DFT results

SrRu2O6 in P-31m by LAK => formation energy -1.69 eV/atom
CsCrSb2S7 in C2 by r2SCAN+rVV10 (remark: doubtful: it includes the strain energy of another functional's geometry) => formation energy -0.58 eV/atom
Tl4F3Br in Pmmm by SevenNet-l3i5 (machine-learned potential) => formation energy -1.49 eV/atom
GeSe2 (germanium(IV) selenide) in P41212 by optB88-vdW (remark: doubtful: it includes the strain energy of another functional's geometry) => formation energy -0.16 eV/atom; vs lab value: GeSe2 (P21/c): formation enthalpy = -102 kJ/mol (by combustion calorimetry in fluorine)
Ru3GaGe2 in P6/mmm by DFT (r2SCAN) (remark: doubtful: it includes the strain energy of another functional's geometry) => formation energy -0.08 eV/atom
NbRhNi2 in P4/mmm by DFT-PBEsol => formation energy -0.39 eV/atom
double perovskite Sr2CoNbO6 in Fm-3m by LAK (remark: doubtful: it includes the strain energy of another functional's geometry) => formation energy -2.85 eV/atom
Au2CuIn in I4/mmm by hybrid DFT (HSE06) (remark: doubtful: it includes the strain energy of another functional's geometry) => formation energy -0.15 eV/atom
Y4Pt4GaSn in P4/mbm by PET-OMAD-S (machine-learned potential) => formation energy -1.08 eV/atom
Ta4NbFe in C2/m by SevenNet-0 (machine-learned potential) => formation energy -0.02 eV/atom
CrPt6Pb in P4/mmm by WC (remark: doubtful: it includes the strain energy of another functional's geometry) => formation energy -0.14 eV/atom
W2Rh2CoAl5 in P1, P1 order by DFT-PBEsol => formation energy -0.46 eV/atom